CrHf2N5Nb2 (R3m, #160), biaxial ε∥ = -4.5%, (0001) plane; SevenNet-0 (machine-learned potential); mean atomic volume: 10.8 Å^3/atom
rutile-type O2Zr, biaxial ε∥ = -0.5%, (001) plane; rigid-ion Morse (force field); mean atomic volume: 12.7 Å^3/atom; vs measured: unstrained O2Zr (P21/c): volume = 11.73 Å³/atom (298 K, diffraction)
SeTeW (R3m, #160); PBE+D3(BJ); mean atomic volume: 22.1 Å^3/atom
Pt4GeSi3 (Pm), -2.4% uniaxial strain along [100]; DFT (PBE); mean atomic volume: 15.7 Å^3/atom
C3Nb2Si3Sn2 (P3m1, #156); rev-vdW-DF2; mean atomic volume: 15.5 Å^3/atom
Ag2CoSn (Pm, #6); DFT (PBE); mean atomic volume: 17.6 Å^3/atom
Ge4NiPd2Pt (Pm, #6), -1.5% [100] uniaxial strain; PET-OMat-S (machine-learned potential); mean atomic volume: 16.0 Å^3/atom
Fe7Co5Ni2 (P2/m), -2% uniaxial strain along [001]; MACE-MPA-0 (machine-learned potential); mean atomic volume: 11.6 Å^3/atom